DFT results

Crystal & Space group & Theory & Atomic volume [Å^3/atom] & observed \\
\hline
Hg₂Tl₂Se & R3̄m & r2SCAN+rVV10 & 28 & - \\
ordered Cs₀.₅Rb₀.₅FeCl₄ & C2/m & r2SCAN+U+rVV10 & 32 & - \\
Sr₂ThZrN₄ & P2/m & r2SCAN & 16 & - \\
Rb₂AgGaF₆ & Fm3̄m & r2SCAN & 16 & - \\
RbTlFeCl₄ & P1̄ & r2SCAN+U+rVV10 & 29 & - \\
BaAg2(CO3)2 & P-3 & r2SCAN+rVV10 & 15 & - \\
MnNp₃S₆ & Cmc2₁ & r2SCAN & 24 & - \\
Cs₂TaCl₄F₂ & C2/m & r2SCAN+rVV10 & 28 & - \\
C₈H₁₄O₁₂Zn & P1̄ & r2SCAN+rVV10 & 9 & volume 9.15 Å³/atom (298 K, diffraction) \\
Na₃Ba₂USe₆ & C2/m & r2SCAN+rVV10 & 29 & - \\
Co₂Sn₃Te₃ & R3̄ & r2SCAN & 24 & - \\
CsTaTeO6 & P312 & r2SCAN & 18 & - \\
HfTiCBr₂ & P3m1 & r2SCAN+rVV10 & 18 & - \\
Am₂ClF₆ & C2/m & r2SCAN & 15 & - \\
ZrCu₄Al₂ & P2₁/m & r2SCAN & 14 & - \\
BaHf₁₅O₃₁ & P1 & r2SCAN & 12 & - \\
Nd₃CuGeSe₇ & P6₃ & r2SCAN+rVV10 & 24 & - \\
K2PdI4 & I4/mmm & r2SCAN+rVV10 & 41 & - \\
Ta₃Mo₂ & R3̄m & r2SCAN & 17 & - \\
Rb₂PbTe₃O₁₂ & R3̄m & r2SCAN & 15 & - \\
Fe₃(BO₃)F₃ & P6₃/m & r2SCAN+U & 11 & - \\
LuCd₂ & P6/mmm & r2SCAN & 23 & - \\
Cu₂InSn₂ & C2/c & r2SCAN & 21 & - \\
C₁₇H₁₁Cl₂N₃O & P1̄ & r2SCAN+rVV10 & 11 & - \\